Simulation summary

DFT-PBE run on CsO3Cl [R3m, #160] (remark: without LO-TO splitting) finished: highest Γ-point phonon frequency = 877 cm^-1
HSE06@PBE run on cubic BaZrO3 [Pm-3m], +4.5% biaxial strain in the (001) plane finished: theoretical minimum vertical band gap = 4.905 eV; vs observed: unstrained BaZrO3 (cubic perovskite, Pm-3m): smallest direct gap = 4.89 eV (UV-visible transmittance)
DFT-PBEsol run on NiPt3Ge2Si2 [Pm, #6], (001)-plane biaxial strain: -3% finished: a = 5.408 Å, unit-cell parameter b = 3.448 Å, c lattice constant = 6.151 Å, crystal density = 12.24 g/cm^3, average nearest-neighbour interatomic distance = 2.404 Å, shortest bond length from Pt to its first coordination sphere = 2.397 Å
DFT-r2SCAN run on Al5Rh4Co [P4/m, #83], at 20 GPa finished: electronic density of states near the Fermi level (within about 0.2 eV) = 0.242 states/eV per atom
DFT-PBE run on hafnium titanate [P21/c, #14] finished: m_h* (harmonic average over directions) = 2.842 mₑ
GLLB-SC run on Ga3InN4 [Amm2, #38], (010)-plane biaxial strain: -0.5% finished: m_h* (harmonic average over directions) = 0.376 mₑ
SevenNet-l3i5 (machine-learned potential) run on Hf3V2N5 [Immm] finished: formation energy from the elements = -1.46 eV per atom
GW (G0W0@PBE) run on Ge5Si [P3m1] (remark: doubtful: the step to a band edge, which was taken from another method's bands, may not hold here) finished: theoretical minimum vertical band gap = 0.710 eV
DFT (LDA) run on Al2Ga2InAs5 [Cm, #8] finished: m_h* (harmonic average over directions) = 0.072 mₑ
MACE-MPA-0 (machine-learned potential) run on GaAlO3 [Pm-3m] finished: atomic volume = 10.2 Å³/atom
SevenNet-0 (machine-learned potential) run on Sc3IrC4 [Immm] finished: atomic volume = 11.8 Å³/atom; vs observed: Sc3IrC4 (C2/m): volume = 11.57 Å³/atom (diffraction)
HSE06@PBE run on Zn2SrP2 [P-3m1, #164] finished: theoretical minimum vertical band gap = 1.781 eV; vs observed: smallest direct gap = 1.89 eV (powder, diffuse reflectance)
PET-OMat-S (machine-learned potential) run on Nb3HfSi4 [Pm, #6], -1.2% uniaxial strain parallel to [100] finished: atomic volume = 15.8 Å³/atom
DFT-PBEsol run on GaTlTeSe [Amm2, #38] finished: m_e* = 0.42 mₑ
PET-MAD-S 1.6 (machine-learned potential) run on NaLiCl2 [P4/mmm] finished: bulk modulus B = 31 GPa
DFT-PBEsol run on CuGaO2 [Pna21] finished: maximum first-shell bond length around oxygen = 1.951 Å